Task: estimate the MS0 result for Ir1 Nb3 Ni2 (space group P4/mmm, #123).
Answer: electronic density of states near the Fermi level (within about 0.2 eV) 0.887 states/eV per atom

Q: What does r²SCAN give for Pd1 V5 (space group Cmmm, #65)?
A: The cell length a is 4.376 Å, the b is 12.28 Å, the unit-cell edge length c is 3.000 Å, the theoretical density is 7.442 g/cc and the avg. NN distance rNN is 2.498 Å.

Task: estimate the B3LYP result for Al4 Se2 Si1 Sn1 (space group I-4, #82).
Answer: theoretical electronic band gap 2.1 eV

Q: What does PET-MAD-S 1.6 (machine-learned potential) give for B1 In1 N2 (space group P-4m2, #115)?
A: The second-order elastic constant C44 is 89.26 GPa, the Poisson's ratio (Voigt–Reuss–Hill average) is 0.302, the longitudinal sound velocity vl (polycrystalline) is 7.441 km/s, the shear sound speed (polycrystalline) is 3.960 km/s and the Debye temperature from elastic wave velocities is 612.5 K.

Task: estimate the MACE-MPA-0 (machine-learned potential) result for In3 Rh2 (space group P-3m1, #164).
Answer: softest optical mode frequency at q = 0 (negative if unstable) 93.80 1/cm

Task: estimate the r²SCAN result for B1 Ga3 N2 P2 (space group P-4m2, #115) (remark: doubtful).
Answer: phonon thermal conductivity along the c-axis at 300 K 46.93 W m-1 K-1

Task: estimate the r²SCAN result for Mg1 Rh3 Zr2 (space group P4/mmm, #123).
Answer: electronic density of states near the Fermi level (within about 0.2 eV) 0.544 states/eV per atom, directionally averaged bare plasma frequency 4.152 eV, ab-plane unscreened plasma frequency 4.738 eV, c-axis Drude plasma frequency 2.612 eV, (ρλ)_avg over directions 14.20 10⁻¹⁶ Ω m² and ρ0λ within the basal plane 10.98 10⁻¹⁶ Ω m²

Q: What does r²SCAN give for TaZr2Mn (space group Immm)?
A: The electronic density of states near the Fermi level (within about 0.2 eV) is 0.889 states/eV per atom and the Fermi velocity averaged over the Fermi surface is 3.534 10⁵ m/s.

Q: What does PBEsol+DMFT give for C1 Co1 Lu1 (space group P4_2/mmc, #131)?
A: The maximum long-time d-shell magnetic moment in the paramagnetic phase is 0.600 μ_B, the instantaneous d-shell moment (maximum over sites) is 1.535 μ_B and the QP mass enhancement is 2.115.

Task: estimate the HISS result for Mg1 Sc1 Sn1 Zn1 (space group F-43m, #216).
Answer: theoretical electronic band gap 0.0 eV

Q: What does PET-OMat-S+D3(BJ) (machine-learned potential) give for Ba2 Mg2 S3 Se1 (space group Pmm2, #25) (+2% [001] uniaxial strain)?
A: The cell volume per atom is 26 A^3/atom.

Task: estimate the WC result for Ca1 In1 Zn1 (space group C2/m, #12).
Answer: theoretical electronic band gap 0.0 eV

Q: What does BEEF-vdW give for YHfIr2Al (space group I-4m2)?
A: The electronic density of states near the Fermi level (within about 0.2 eV) is 0.682 states/eV per atom.

Task: estimate the PBE0 result for La1 O6 Ru1 Sr2 (space group R-3, #148) (remark: not the ground state).
Answer: net magnetic moment μ 0.3 μB/atom

Task: estimate the r²SCAN result for Al4 Ga3 Sb7 (space group I-4m2, #119) (remark: without LO-TO splitting).
Answer: highest phonon wavenumber at q = 0 (without LO–TO splitting) 340 1/cm

Q: What does r²SCAN give for Re1 V7 (space group I4/mmm, #139)?
A: The electronic density of states near the Fermi level (within about 0.2 eV) is 1.340 states/eV per atom.

Q: What does GGA-PBEsol give for NiZrF6 (space group Fm-3m) (-0.75% biaxial strain in the (001) plane)?
A: The maximum spin magnetic moment on a single atom is 1.708 μ_B, the strain energy per atom is 1.381 meV/atom and the mean in-plane stress (negative in compression) is -1.907 GPa.

Q: What does MACE-MPA-0 (machine-learned potential) give for Mn2 Pb2 S3 Te1 (space group Pm, #6) (remark: not the ground state)?
A: The cell volume per atom is 29 A^3/atom.

Q: What does PET-OMat-S (machine-learned potential) give for Sb2 Zn1 Zr1 (space group Amm2, #38)?
A: The cell volume per atom is 23 A^3/atom.

Q: What does MACE-MPA-0 (machine-learned potential) give for C1 Sc3 Si1 (space group Pm-3m, #221)?
A: The Hill shear modulus is 81.21 GPa, the aggregate Young's modulus Y (VRH) is 194.6 GPa, the second-order elastic constant C11 is 222.8 GPa, the second-order elastic constant C12 is 49.63 GPa, the second-order elastic constant C44 is 77.80 GPa and the Poisson's ratio (Voigt–Reuss–Hill average) is 0.198.

Q: What does HISS give for Al3 Cd1 N1 (space group Pm-3m, #221)?
A: The cell volume per atom is 14 A^3/atom.

Task: estimate the GGA-PBEsol result for Li1 Sb1 Te2 (space group R-3m, #166) (remark: doubtful).
Answer: one-third of the trace of the high-frequency dielectric tensor 20.75 and directionally averaged long-wavelength refractive index 4.555

Q: What does r²SCAN+rVV10 give for hafnium ditelluride (space group P6_3mc, #186) (biaxial ε∥ = +2%, (0001) plane)?
A: The softest optical mode frequency at q = 0 (negative if unstable) is 16.23 1/cm.

Task: estimate the PBEsol+DMFT result for Ga1 Nb1 Rh1 Ru1 (space group F-43m, #216).
Answer: maximum long-time d-shell magnetic moment in the paramagnetic phase 0.168 μ_B, instantaneous d-shell moment (maximum over sites) 1.663 μ_B and QP mass enhancement 1.179

Task: estimate the DD-RSH-CAM result for double perovskite NaLa2TaO6 (sheared by +0.75% between the [010] and [100] axes).
Answer: theoretical lowest direct band-gap energy E_dir 7.286 eV

Q: What does AM05+SOC give for S3 Sn2 Te3 Zr1 (space group P3m1, #156)?
A: The electronic density of states near the Fermi level (within about 0.2 eV) is 0.364 states/eV per atom.

Q: What does revPBE0+SOC give for Pb3 S3 Se2 Sn2 (space group R3m, #160)?
A: The cell volume per atom is 28 A^3/atom.

Q: What does HSE give for Bi1 Na3 S4 (space group I-43m, #217)?
A: The cell volume per atom is 24 A^3/atom.

Q: What does r²SCAN-L give for lithium peroxide (space group P4_2/mnm, #136)?
A: The cell volume per atom is 10 A^3/atom.
Experiment gives LiO (P63/mmc) a volume of 8.47 Å³/atom (diffraction).

Task: estimate the r²SCAN result for Cd3 Pb1 Se4 (space group R3m, #160).
Answer: average electron effective mass 0.24 m0

Q: What does MACE-MPA-0 (machine-learned potential) give for MgSc2ZrN4 (space group I-42m)?
A: The second-order elastic constant C44 is 63.79 GPa, the Poisson's ratio (Voigt–Reuss–Hill average) is 0.339, the longitudinal sound velocity vl (polycrystalline) is 7.098 km/s, the shear sound speed (polycrystalline) is 3.505 km/s and the Debye temperature from elastic wave velocities is 477.7 K.

Q: What does GGA-PBEsol give for vanadium diselenide (space group Pbca, #61) (keeping the HfSe2 lattice)?
A: The softest optical mode frequency at q = 0 (negative if unstable) is -78.61 1/cm.